Zn₂In₂S₅ (P6₃mc, #186) | HSE06 hybrid DFT | calculated minimum vertical gap between the valence and conduction bands: 0.86 eV [measured: optical gap 2.5 eV (hexagonal, 300 K, from fundamental absorption edge)]
MgV8O20 (Pm) | HSE06 hybrid DFT | calculated minimum vertical gap between the valence and conduction bands: 0.84 eV
Nd2O2(CN2) (P-3m1) | HSE06 hybrid DFT (remark: 4f levels left out) | calculated minimum vertical gap between the valence and conduction bands: 4.97 eV
Li2CdO2 (P-3m1) | HSE06 hybrid DFT | calculated minimum vertical gap between the valence and conduction bands: 3.94 eV | D_calc: 5.22 g/cm3 | E_compound − E_competing phases: -1 meV/atom
Ba₅Sb₂O₂ (P4/mmm, #123) | HSE06 hybrid DFT | calculated minimum vertical gap between the valence and conduction bands: 0.87 eV
Ba₅Ga₆O₁₄ (Cmc2₁, #36) | HSE06 hybrid DFT | calculated minimum vertical gap between the valence and conduction bands: 4.66 eV | D_calc: 5.42 g/cm3 | E_compound − E_competing phases: 44 meV/atom
CdGe₂O₅ (P-1, #2) | r2SCAN meta-GGA | calculated minimum vertical gap between the valence and conduction bands: 2.60 eV
Ca₂VN₃ (C2/c, #15) | HSE06 hybrid DFT | calculated minimum vertical gap between the valence and conduction bands: 2.83 eV
Ba₂Zr₇O₁₆ (R-3, #148) | HSE06 hybrid DFT | calculated minimum vertical gap between the valence and conduction bands: 5.68 eV | calculated band gap with SOC: 5.45 eV
AgCd₂GaS₄ (Cm, #8) | HSE06 hybrid DFT | calculated minimum vertical gap between the valence and conduction bands: 1.29 eV | D_calc: 4.64 g/cm3 | E_compound − E_competing phases: 59 meV/atom [measured: AgCd2GaS4 (orthorhombic): density 4.7557 g/cm³ (X-ray density from lattice parameters); AgCd2GaS4 (Pmn21): band gap 2.28 eV (single crystal, 297 K, optical absorption edge)]
CsHoTe₂ (P6₃/mmc, #194) | HSE06 hybrid DFT (remark: 4f levels left out) | calculated minimum vertical gap between the valence and conduction bands: 2.73 eV
TmVO4 (I41/amd) | DFT (PBEsol) (remark: 4f levels left out) | calculated minimum vertical gap between the valence and conduction bands: 2.91 eV | calculated band gap with SOC: 2.91 eV [measured: band gap 3.7 eV (optical measurement)]
MgGaAlS₄ (Pnma, #62) | HSE06 hybrid DFT | calculated minimum vertical gap between the valence and conduction bands: 4.01 eV
Ca₅PN₅ (Pbcm, #57) | HSE06 hybrid DFT | calculated minimum vertical gap between the valence and conduction bands: 2.94 eV
LiAlSnS₄ (I-4, #82) | HSE06 hybrid DFT | calculated minimum vertical gap between the valence and conduction bands: 3.27 eV
ScAlO₃ perovskite (Pnma, #62) | HSE06 hybrid DFT | calculated minimum vertical gap between the valence and conduction bands: 6.74 eV